Calculated properties

According to PET-OMat-S (machine-learned potential), In₄As₃P in Cm, #8 has an E_form of -0.23 eV/atom.

At the LDA level, GdIr3Pt2 in P6/mmm shows a N(E) within ~0.2 eV of EF of 0.823 states/eV per atom, a spin polarization ratio near the Fermi energy of -0.61 % and a maximum spin magnetic moment on a single atom of 6.894 Bohr magnetons.

According to r²SCAN+D3(BJ), ZnCdMg₂SeS₃ in Cm, #8 has a mh* (harmonic average over directions) of 0.515 m_e and a formation energy referenced to the I-42m phases of Mg₂CdZnSe₄ and Mg₂CdZnS₄ of 3.699 meV per atom.

At the SevenNet-l3i5 (machine-learned potential) level, the indium gallium aluminum antimonide InGa₂AlSb₄ in P-42m, #111 shows an E_form of -0.14 eV/atom.

At the HSE06 level, the magnesium zinc oxide MgZn₃O₄ in P3m1, #156 shows a calculated band gap of 2.92 eV. Measurements on Mg0.25Zn0.75O (alloy, wurtzite, P63mc) find a band gap of 3.8 eV (film, 300 K, optical absorption).

According to GGA-PBEsol, the magnesium cadmium zinc oxide MgCdZnO₃ in P3m1, #156 ((0001) plane strained biaxially by -1.5%) has a strain energy of 3.615 meV per atom and an avg. in-plane stress (+ = tension) of -2.858 GPa.

According to HSE06, MgMn4Sn in F-43m has an average volume per atom of 13.0 Å3/atom.

At the PET-OMAD-S (machine-learned potential) level, PbSnSi₂O₈ in Cmm2, #35 shows an average volume per atom of 10.3 Å3/atom.

According to MACE-MPA-0 (machine-learned potential), the tantalum zirconium vanadium nitride Ta₂ZrVN₄ in P4mm, #99 (remark: not the ground state) has an elastic modulus C44 of 70.20 GPa, a ν_VRH of 0.351, a longitudinal wave velocity of the polycrystalline aggregate of 6.375 km s⁻¹, a S-wave velocity of the polycrystalline material of 3.050 km s⁻¹ and a Debye temperature from elastic wave velocities of 462.0 K.

At the GGA-PBEsol level, the hafnium zirconium nickel boride HfZrNi₄B₄ in Cmmm, #65 (shear strain of +2.4% between the [001] and [010] directions) shows a lowest zone-center optical phonon frequency (negative if imaginary) of 146.7 cm-1.

According to r²SCAN+D3(BJ)-ATM, the barium strontium calcium fluoride BaSrCaF₆ in Imm2, #44 (remark: doubtful) has a mh* (harmonic average over directions) of 3.976 m_e.

According to r²SCAN+SOC, In6Al2P5As3 in Cm has an electron band mass of 0.09 m_e.

According to GGA-PBEsol, Sc₄Se₅S in Fdd2, #43 has an E_form of -1.77 eV/atom.

At the r²SCAN level, scheelite-type VYO₄ ((100) plane strained biaxially by -2%) shows an εs of 15.4. Experimentally, unstrained VYO4 (I41/amd) has a static permittivity of 11.03 (polycrystal, microwave TE01δ resonator).

At the HSE12s level, Bi₃YO₄Se₂ in Amm2, #38 (biaxially strained by +1% in the (001) plane, cell otherwise fixed) shows a calculated min. direct gap of 2.569 eV.

At the GGA-PBEsol level, AlAgTeSe in I2₁2₁2₁, #24 shows a calculated band gap of 0.96 eV.

At the GGA-PBEsol level, Mg2CdZn3Te6 in P3m1 shows an average volume per atom of 24.5 Å3/atom.

At the HSE06 level, SrNiAu2 in R3m shows a calculated band gap of 0.00 eV.

At the SCAN level, In₅As₄Sb in I-4m2, #119 (+0.8% uniaxial deformation along [001]) shows a calculated band gap of 0.00 eV.

At the MS2 level, the scandium indium aluminum nitride ScInAl₂N₄ in P2/m, #10 (at 6 gigapascals) shows an average volume per atom of 9.8 Å3/atom.

At the LDA level, the cesium lithium iodide Cs₃Li₂I₅ in Imm2, #44 shows a calculated min. direct gap of 3.378 eV.

According to rVV10, P in R-3m (at 4 GPa) has an average volume per atom of 21.1 Å3/atom. In the lab, P (Cmce) at ambient pressure shows a volume of 19.03 Å³/atom (293 K, diffraction).

At the GGA-PBEsol level, the potassium indium bromide K₂InBr₅ in C2, #5 (remark: without LO-TO splitting) shows an ω_max(Γ) of 211 cm-1.

According to HISS, the cobalt silicide Co₃Si in P6₃/mmc, #194 ((10-10) plane strained biaxially by +1%) has a N(E) within ~0.2 eV of EF of 0.440 states/eV per atom, a strain energy of 3.522 meV per atom and an avg. in-plane stress (+ = tension) of 5.732 GPa.

According to r²SCAN, the yttrium copper zirconium sulfide Y₃CuZrS₇ in P6₃mc, #186 has a lowest zone-center optical phonon frequency (negative if imaginary) of 14.41 cm-1.

According to GGA-PBEsol, Sc₃Ag₂Zn₃ intermetallic in P-62m, #189 has an E_form of -0.22 eV/atom.

According to vdW-DF, the barium silver copper silicide BaAgCuSi in R3m, #160 has an E_form of -0.22 eV/atom.

At the HSE06 level, BaPtZn₂ intermetallic in R-3m, #166 shows an E_form of -0.57 eV/atom.

At the GGA-PBEsol level, the potassium tantalum nitride KTaN₂ in I-42d, #122 shows a compression modulus of 57 GPa.

At the B1WC level, AlGa₅P₄Sb₂ in Pmm2, #25 ((001) plane strained biaxially by +0.75%) shows a calculated min. direct gap of 1.113 eV.

According to SevenNet-0 (machine-learned potential), the cesium indium telluride CsInTe in P3m1, #156 has an E_form of -0.64 eV/atom.

According to GGA-PBEsol, the calcium magnesium tin oxide CaMgSn₂O₆ in Imm2, #44 has an E_form of -2.17 eV/atom.